DFT results

When Ga2SeS (R3m) (under uniaxial strain of -0.5% in the [1-100] direction) is calculated with rev-vdW-DF2, the calculated band gap is 1.1 eV.
We ran GLLB-SC on Sr2CaMg6N6 (P-31m) and found that its calculated band gap is 4.0 eV.
When BiVO4 (C2) is calculated with HSE06 (remark: doubtful: the k-points may have missed a band edge, or a crossing of bands), the calculated band gap is 4.5 eV.
We ran RS-DDH on SrMgS2O8 (P-3m1) and found that its calculated band gap is 10.0 eV.
We ran HSE06 on GaAs (P42/mnm) (ε_biax = +2.4% in the (001) plane) and found that its calculated band gap is 1.0 eV. Experimentally, unstrained GaAs (zincblende, F-43m) has a band gap of 1.42 eV (297 K, earlier measurement quoted from literature).
When CdZn3SeTe3 (Pmm2) is calculated with HSE06, the calculated band gap is 1.9 eV.
We ran HSE12s on Sn3Ge2C (I-4m2) (+1% uniaxial strain along [001]) and found that its calculated band gap is 0.0 eV.
When Rh2AgIn3 (P4/mmm) is calculated with HSE06, the calculated band gap is 0.0 eV.
We ran vdW-DF2 on ilmenite TiFeO3 (R-3) and found that its calculated band gap is 0.0 eV.
We ran HISS on HfTaTi2N4 (Cmmm) (lattice parameters set to HfZrTi2N4 values) and found that its calculated band gap is 0.0 eV.
We ran HSE12s+SOC on RhCu2Al4 (Cmmm) and found that its calculated band gap is 0.0 eV.
We ran PBE0 on Mg2Zr3O8 (C2/m) and found that its calculated band gap is 6.3 eV.
When Ti4C2SbAs (P-6m2) is calculated with HSE06, the calculated band gap is 0.0 eV.
When Cd6SeS3Te2 (C2) is calculated with r²SCAN, the calculated band gap is 1.0 eV.
We ran HSE06 on BaS3 (P-421m) (ε_biax = +1% in the (001) plane) and found that its calculated band gap is 2.5 eV. In experiments on BaS3 (P-421m), the band gap is 2.51 eV (nanostructure, diffuse reflectance).
We ran r²SCAN on Mg2CaBN3 (P63/mmc) (remark: doubtful: the gap is so narrow that the bands may be crossed or inverted) and found that its calculated band gap is 0.1 eV.
We ran HISS on Zn3CdIn2P2N8 (P1) and found that its calculated band gap is 3.3 eV.
We ran r²SCAN+D3(BJ) on Ti2Al (Cmcm) (lattice parameters set to V2Al values) and found that its calculated band gap is 0.0 eV.
We ran r²SCAN on Hf2N2S (Immm) (under uniaxial strain of -1.2% in the [010] direction) and found that its calculated band gap is 2.5 eV.
When TiSiC2 (P-4m2) (at 1.5 GPa) is calculated with r²SCANh, the calculated band gap is 1.5 eV.
When VTaC2 (R-3m) (on the lattice of HfTaC2) is calculated with rev-vdW-DF2, the calculated band gap is 0.0 eV.
When HfZrCSe (R3m) (lattice parameters set to HfZrCS values) is calculated with HSEsol+SOC, the calculated band gap is 0.0 eV.
We ran AM05 on AgSO4 (P-1) and found that its calculated band gap is 0.0 eV.
When fergusonite LaNbO4 is calculated with vdW-DF2, the calculated band gap is 3.8 eV. Experimentally, it has an optical gap of 4.35 eV (from a fit that allows for excitons, at an unstated temperature, by diffuse reflectance, on a powder).